{"formula": "2H-WSSe", "case": "(0001)-plane biaxial strain: +1%", "xc": "GFN1-xTB (tight binding)", "average volume per atom [Å^3/atom]": 18.1}
{"formula": "hcp Au", "sg": "P6_3/mmc, No. 194", "case": "(11-20)-plane biaxial strain: +0.8%", "xc": "DFT-PBE", "wavenumber of the lowest-lying optical phonon at the Brillouin zone centre (negative if imaginary) [cm-1]": 33.86}
{"formula": "Cu2InGaO4", "sg": "Imm2", "xc": "DFT-r2SCAN", "enthalpy of formation [eV per atom]": -1.41}
{"formula": "GaInNAs", "sg": "R3m, No. 160", "xc": "DFT-PBEsol", "cell length a [Å]": 3.615, "c-axis lattice parameter [Å]": 19.81, "D_calc [g/cm^3]": 6.075, "nearest-neighbor distance averaged over all atoms [Å]": 2.238, "shortest In nearest-neighbour distance [Å]": 2.169, "largest In–ligand distance in the first coordination shell [Å]": 2.169}
{"formula": "AlLaS3", "sg": "R3m, No. 160", "case": "under an applied pressure of 4.5 GPa", "xc": "MACE-MPA-0 (machine-learned potential)", "average volume per atom [Å^3/atom]": 19.9}
{"formula": "S", "sg": "Pbam, No. 55", "case": "under uniaxial strain of -1% in the [001] direction", "xc": "r2SCAN+rVV10", "N(E) within ~0.2 eV of EF [states/eV per atom]": 0.449, "mean magnitude of the group velocity on the Fermi surface [10⁵ m/s]": 7.959}
{"formula": "Ni4GePt", "sg": "P-6m2, No. 187", "xc": "SevenNet-l3i5 (machine-learned potential)", "average volume per atom [Å^3/atom]": 12.3}
{"formula": "HgIn", "sg": "R-3m", "experimental value": "volume 24.25 Å³/atom (diffraction)", "xc": "DFT-PBE", "average volume per atom [Å^3/atom]": 27.1}